Computed values

Formula  Symmetry  System  Theory  Remark  Result  observed
Sb2Te3  P-3m1  -  r2SCAN+rVV10  -  bulk modulus K 30 GPa  Sb2Te3 (R-3m): bulk modulus 44.8 GPa (single crystal)
Hf5Al2C3  R-3m  -  DFT (PBEsol)  -  total magnetic moment per atom 0.00 μB per atom  -
RbZnAuS2  Cmme  -  r2SCAN+rVV10  -  bulk modulus K 30 GPa  -
MnFe7(PO4)8  Pm  -  r2SCAN+U  -  mass density 3.64 g cm⁻³; formation energy with respect to competing phases 5 meV per atom  -
Cu6TiVSe8  F-43m  (100) surface  r2SCAN meta-GGA  -  workfunction 4.96 eV  -
wurtzite-stannite Cu2CdGeS4  Pmn21  -  DD-RSH-CAM with spin-orbit coupling  -  computed band-gap energy 2.25 eV  band gap 2.05 eV (orthorhombic wurtzite-like, quoted from earlier experiment)
BiCuPdS3  P2_12_12_1  -  the study of doping limits (r2SCAN+rVV10, against HSE06's band edges)  -  E_CBM − E_pin for n-type doping -0.20 eV; p-type Fermi-level pinning energy above the valence-band maximum -0.28 eV; max(n-type doping limit below CBM, p-type doping limit above VBM) -0.20 eV  -
Sr2SiSe4  Ama2  (100) surface plane  r2SCAN+rVV10  -  E_surf 0.55 J m⁻²  -
ordered In0.5Ga1.5O3  Cm  -  HSE06 hybrid DFT  -  computed minimum direct band gap 3.77 eV  In0.5Ga1.5O3 (alloy, monoclinic beta-Ga2O3 type (dominant), C2/m): band gap 4.55 eV (film)
ordered InAs0.75P0.25  Pmm2  -  r2SCAN meta-GGA  -  volume 27.8 Å³/atom  -
Ir2Sn3  P6_3/mmc  (21-30) surface plane  r2SCAN meta-GGA  -  E_surf 1.23 J m⁻²  -
BaAl2GeS6  P1  -  r2SCAN meta-GGA  -  mass density 3.22 g cm⁻³; formation energy with respect to competing phases 6 meV per atom; cohesive energy (E_coh) 4.41 eV per atom  -
LiEu2Mg  P4/mmm  -  r2SCAN+rVV10  39% if the elements aren't told apart  relative area of the most exposed facet family in the Wulff construction 23 %  -
Cu2CdSnTe2S2  C2  (31-1) surface plane  r2SCAN meta-GGA  may be polar  E_surf 0.39 J m⁻²  -
PtBiSb  P2_13  (201) surface plane  r2SCAN+rVV10  -  workfunction 4.58 eV  -
VCo2B4  Immm  -  r2SCAN meta-GGA  -  elongation of the equilibrium morphology 1.04; equilibrium crystal shape (ECS) flatness 1.01; mean surface energy of the equilibrium morphology 2.67 J m⁻²; 5 nm particle formation energy -0.342 eV per atom; sphericity of the equilibrium crystal shape 0.90  -
AgPS3  C2/m  -  r2SCAN+rVV10  -  shear modulus μ 11 GPa; modulus of elasticity 28 GPa  -
disodium ditelluride  P6_3/mmc  -  r2SCAN+rVV10  -  mass density 3.99 g cm⁻³; cohesive energy (E_coh) 2.65 eV per atom  -
CaAl(HAsO4)(AsO4)·2H2O  P2_1  (001) surface plane, same facet, different termination  r2SCAN+rVV10  -  E_surf 0.84 J m⁻²  -
Fe2BeSi  I4/mmm  -  r2SCAN meta-GGA  -  heat of formation -0.17 eV per atom  -
Hf36C  P-3m1  nonmagnetic calculation  r2SCAN meta-GGA  -  mass density 13.23 g cm⁻³; cohesive energy (E_coh) 6.52 eV per atom; N(EF) 0.61 per eV per atom  -
Y7Cu3Te12  P1  -  HSE06 hybrid DFT  -  computed minimum direct band gap 1.83 eV; computed band gap with SOC 0.81 eV  -
Cu2CdGeTe2Se2  Fmm2  -  HSE06 hybrid DFT  -  computed minimum direct band gap 0.62 eV; computed band gap with SOC 0.50 eV  -
AgAl  P-6m2  -  r2SCAN meta-GGA  -  bulk modulus K 105 GPa  -
FeZr11Sn4O32  P1  -  r2SCAN meta-GGA  -  volume 11.7 Å³/atom  -
Ba3MoO6  P2_1/c  -  r2SCANh  -  computed band-gap energy 3.37 eV  -
Y2MnSe4  Fd-3m  -  r2SCAN+U  -  heat of formation -1.83 eV per atom  -
Cd4TeSe3  Pmm2  -  HSE06 hybrid DFT  -  total magnetic moment per atom 0.00 μB per atom  -
Heusler Co2MnSb  -  (210) surface plane  r2SCAN meta-GGA  -  workfunction 4.12 eV  -
Y2Si2O7  P21/m  interstitial N  the study of a defect (r2SCAN, against HSE06's band edges)  -  E_f(defect) at EF = (EV + EC)/2 for the most favorable chemical potentials 5.05 eV; energy to form the interstitial from its elemental reservoir at a mid-gap Fermi level 4.02 eV  -
CrGeO4  I4_1md  (310) surface plane  r2SCAN meta-GGA  -  E_surf 1.23 J m⁻²  -
InSnSb  P3m1  (0001) surface plane  r2SCAN+rVV10  -  E_surf 0.60 J m⁻²  -